Computed values

Task: estimate the HSEsol result for a freestanding sheet of Hf1 S1 Se1 (remark: doubtful).
Answer: VBM depth below vacuum 6.13 eV

Q: What does r²SCAN give for GeSiCSn in Cm (at 20 GPa)?
A: The mass density is 6.535 g/cm³, the average nearest-neighbor distance is 2.035 Å, the min. Ge–1NN distance is 2.315 Å, the longest Ge bond length in the first coordination shell is 3.298 Å and the volume change is -19.83 %.

Task: estimate the SevenNet-l3i5 (machine-learned potential) result for PtPd3SiGe3 in Pm.
Answer: lowest zone-centre optic mode frequency (negative when imaginary) 53.65 cm^-1

Task: estimate the SevenNet-l3i5+D3(BJ) (machine-learned potential) result for Hf2 O12 Si3 Zr1 in P1.
Answer: lowest zone-centre optic mode frequency (negative when imaginary) 32.74 cm^-1

Q: What does WC give for Hf1 Nb3 O8 in Pmm2 (remark: doubtful: it includes the strain energy of another functional's geometry)?
A: The E_form is -2.69 eV/atom.

Q: What does PBEsol give for Co5 Fe4 Ni1 in P4/mmm (uniaxial strain ε = -1.5% along [100])?
A: The atomic volume is 10.8 Å3/atom.

Task: estimate the rev-vdW-DF2 result for GeReSe4 in P3m1 (at 0.5 GPa).
Answer: net magnetization 0.12 μB/atom

Q: What does SevenNet-0 (machine-learned potential) give for Al1 Ga2 In3 N6 in Cm (uniaxial strain ε = +1% along [001])?
A: The E(ε) − E(0) is 0.710 meV atom⁻¹ and the σ (uniaxial, tension positive) is 1.680 GPa.

In the lab, CoSi2 (Fm-3m) shows a = 5.356 Å (CaF2 structure, 298 K) and a density of 4.9 g/cm³ (300 K).
Q: What does LDA give for fluorite-type CoSi2 in Fm-3m?
A: The lattice parameter along the a axis is 5.286 Å, the mass density is 5.177 g/cm³, the average nearest-neighbor distance is 2.289 Å, the min. Co–1NN distance is 2.289 Å and the longest Co bond length in the first coordination shell is 2.289 Å.

Q: What does PBE+D3(BJ) give for ordered MoS1.25Se0.75 in Pm (biaxially strained by +1.6% in the (001) plane) (remark: doubtful)?
A: The conduction-band effective mass is 0.69 m_0.

Task: estimate the PBEsol+D3(BJ) result for a sheet of SnS2 (+3% biaxial strain in its plane).
Answer: VBM depth below vacuum 6.87 eV

Q: What does PBE give for C2 Pb1 Si1 in P3m1 (biaxially strained by -1% in the (10-10) plane) (remark: without LO-TO splitting)?
A: The ω_max(Γ) is 797 cm^-1.

As measured, unstrained Co2 Ge1 Mn1 (Fm-3m) has an ordered moment of 3.61 μB (for Mn, spin moment, neutron scattering).
Q: What does LDA give for Co2 Ge1 Mn1 in Fm-3m (constrained to the MnCo2Si lattice)?
A: The DOS near EF (about ±0.2 eV) is 0.302 states/eV per atom, the average electron speed at the Fermi level is 5.275 10⁵ m/s, the spin polarisation near the Fermi level is 94.69 % and the highest spin moment of any atom is 3.170 Bohr magnetons.

Q: What does PBEsol give for Ga1 In1 O6 Y2 in P-6m2?
A: The theoretical band gap Eg is 2.33 eV.

Task: estimate the LAK result for ordered Ge0.5Si0.5O2 in P-42_1m.
Answer: theoretical band gap Eg 3.92 eV

Task: estimate the optB88-vdW result for ordered Sn0.5Ge0.5O in P4/nmm (uniaxial strain ε = +2% along [110]).
Answer: atomic volume 17.4 Å3/atom

Experimentally, PbZrO3 (Amm2) has a volume of 14.36 Å³/atom (diffraction).
Task: estimate the CHGNet 0.3.0 (machine-learned potential) result for PbZrO3 (lead(II) zirconate) in Amm2.
Answer: atomic volume 15.3 Å3/atom

Q: What does HSE06@PBE give for a freestanding sheet of Pt1 S2 Se2 Sn1 (both in-plane lattice constants changed by +3%)?
A: The electron affinity (EA) is 4.53 eV.

Task: estimate the MEAM (force field) result for Co3 Mn1 in P-6m2 (remark: without LO-TO splitting).
Answer: ω_max(Γ) 264 cm^-1

Task: estimate the HSE06@PBE result for a freestanding sheet of ordered Hf0.5Zr0.5Se2 (both in-plane lattice constants changed by +3%).
Answer: theoretical band gap Eg 1.59 eV

Q: What does PET-MAD-S 1.6 (machine-learned potential) give for Ge2 Ni1 Pd1 in Pmc2_1 (-4.5% biaxial strain parallel to (001), zero out-of-plane strain)?
A: The E(ε) − E(0) is 57.16 meV atom⁻¹ and the average in-plane stress (σxx + σyy)/2 (tensile > 0) is -15.66 GPa.

In experiments on ScAlO3 (orthorhombic perovskite, Pnma), the bulk modulus is 218 GPa (298 K).
Task: estimate the rigid-ion Morse (force field) result for ScAlO3 (scandium orthoaluminate) in R-3 (ordering with R3 symmetry, 64% of pairs unlike).
Answer: bulk modulus B0 238 GPa

Q: What does optB88-vdW give for ordered Sc0.5Ga0.5N in R-3m (biaxially strained by -0.5% in the (10-10) plane)?
A: The E(ε) − E(0) is 0.622 meV atom⁻¹ and the average in-plane stress (σxx + σyy)/2 (tensile > 0) is -1.908 GPa.

Q: What does GFN1-xTB (tight binding) give for Ag1 Cu1 Hg1 I4 in P222 (biaxially strained by +0.8% in the (100) plane)?
A: The lowest zone-centre optic mode frequency (negative when imaginary) is 42.75 cm^-1.

Q: What does WC give for MgSiAs2 (magnesium silicon arsenide) in R-3m (biaxially strained by +2% in the (0001) plane)?
A: The DOS near EF (about ±0.2 eV) is 0.469 states/eV per atom and the average electron speed at the Fermi level is 5.882 10⁵ m/s.

Task: estimate the LDA result for CaSeO4 (calcium selenate) in Cmcm (constrained to the CaSO4 lattice).
Answer: theoretical band gap Eg 3.92 eV

Q: What does PET-OMat-S (machine-learned potential) give for In1 N2 Y1 in R-3m?
A: The atomic volume is 13.9 Å3/atom.

Q: What does HSE03 give for Mo1 Se1 Te1 in P-3m1?
A: The theoretical band gap Eg is 0.75 eV.

Task: estimate the PW91 result for Hf1 Ni1 Si1 in F-43m (biaxially strained by -0.75% in the (001) plane).
Answer: atomic volume 16.1 Å3/atom

Task: estimate the PBEsol result for N2 Nb1 V1 in Pmmn.
Answer: atomic volume 9.4 Å3/atom

Q: What does PBEsol+D3(BJ) give for Li8S3O in Pm-3m?
A: The atomic volume is 12.8 Å3/atom.

Task: estimate the PBE result for a sheet of TiSnS4 (-1.5% biaxial strain in its plane) (remark: without LO-TO splitting).
Answer: ω_max(Γ) 365 cm^-1